DFT results

CuNi2Ru (P-6m2), (11-20) facet, d_slab = 3.8 Å / DFT-r2SCAN / net spin moment: 0.63 Bohr magnetons per atom
MgCsH3 (R-3m) / DFT-r2SCAN / unit cell dimension a: 6.228 Å / unit cell dimension c: 22.22 Å [experimental value: a = 6.252, c = 22.382 Å (X-ray and neutron powder diffraction at ambient conditions)]
Mn3SnC (Pm-3m) / HSE03 / largest single-site spin moment (m_max): 2.978 μ_B [experimental value: ordered moment 2.4 μB (cubic antiperovskite, powder, for Mn, neutron diffraction)]
Pd2Pt5Y (Pbam), Au incorporated on the Pd sublattice, 1 of 8 replaced / DFT-PBEsol / substitution energy E_sub: 0.20 eV
SiSn (I213), (001) facet, 14.3 Å thick hydrogen-passivated film / r²SCAN+SOC / density of states within about 0.2 eV of the Fermi energy: 0.157 states/eV per atom
Pb2SSe (Pmn21), (100) facet, d_slab = 4.3 Å / DFT-r2SCAN / E_surf: 0.21 J/m2
SnGe3Si9C (Cm) / DFT-PBEsol / longitudinal wave speed c_L in a polycrystal: 6.674 km/s / transverse wave speed c_T in a polycrystalline solid: 3.945 km/s / Debye temperature from elastic constants: 483.1 K
MoW2Ge3Si3 (I4mm), (110) facet, d_slab = 4.6 Å / DFT-PBEsol / density of states within about 0.2 eV of the Fermi energy: 0.746 states/eV per atom
Mg2Sc6N (Fm-3m), (111) surface, 20.9 Å film / DFT-r2SCAN / mean nearest-neighbour distance: 2.432 Å / film thickness t from the outermost nuclear positions: 18.45 Å / shortest interatomic distance: 2.176 Å
Re2Mo3S10 (Cm), neutral Re-site vacancy (site 2 of 2), 30-atom simulation cell / r²SCAN+SOC (remark: doubtful: the average over energy may be far from the value at the Fermi level itself, and can even change the other way) / density of states within about 0.4 eV of the Fermi energy: 0.289 states/eV per atom
Ga2CoIr2FeHf2 (P-4m2) / DFT-PBEsol / bulk elastic modulus: 213 GPa
stannite-type MnCu2GeSe4, neutral O in an interstitial position, 32-atom simulation cell / DFT-r2SCAN / density of states within about 0.4 eV of the Fermi energy: 0.073 states/eV per atom / spin polarisation in the vicinity of the Fermi level: 28.51 % / total spin moment per cell: 20 μ_B / largest single-site spin moment (m_max): 4.406 μ_B
silicon telluride, neutral Si-on-Te antisite defect in a sheet, 30-atom simulation cell / DFT-r2SCAN / work function: 4.65 eV
rock-salt plutonium monoantimonide / DFT-PBEsol / cell volume per atom: 28.9 Å³/atom [experimental value: volume 30.39 Å³/atom (diffraction)]
hexagonal chromium disilicide, Cu incorporated on the Si sublattice, 1 of 18 replaced / DFT-r2SCAN / unit cell dimension a: 4.399 Å / unit cell dimension c: 6.269 Å / average of the 10 shortest interatomic distances from the doping site: 2.498 Å / change in average atomic volume: 0.671 %
Rh2MgSi (P4/mmm), neutral Rh-on-Mg antisite defect, 32-atom supercell, elemental reference states / DFT-r2SCAN / formation enthalpy: 1.14 eV
Al2Ga3Sb5 (C2), (100) facet, d_slab = 4.8 Å / PET-MAD-S 1.6+D3(BJ) (machine-learned potential) / E_surf: 1.02 J/m2
Zr4InC2S (P-6m2), neutral Zr-on-In antisite, 32-atom cell / DFT-PBEsol / density of states within about 0.4 eV of the Fermi energy: 0.402 states/eV per atom
Sn3Ge2Si2 (P1), neutral Ge-site vacancy (site 2 of 4), 28-atom supercell, elemental reference states / DFT (LDA) (remark: doubtful: it includes the strain energy of another functional's geometry) / formation enthalpy: 1.76 eV
LiBeN (P21/c), (001) surface, 11.8 Å film / PBEsol+D3(BJ) (remark: doubtful: it includes the strain energy of another functional's geometry) / E_surf: 3.13 J/m2
dibarium trisilicate (P21/c), (100) facet, d_slab = 12.4 Å / DFT-HSE06 / E_surf: 0.62 J/m2
Sn3ZrSe8 (P2/m) / HSE06+D3(BJ) (remark: doubtful) / density of states within about 0.4 eV of the Fermi energy: 0.041 states/eV per atom
TiLu2SiO7 (Cm), N incorporated on the O sublattice (site 3 of 5), 1 of 21 replaced / DD-RSH-CAM (remark: doubtful) / calculated largest E_g near the Fermi energy: 4.132 eV
GeSiS3 (P21/c) / r²SCAN+rVV10 / average electron effective mass: 0.58 mₑ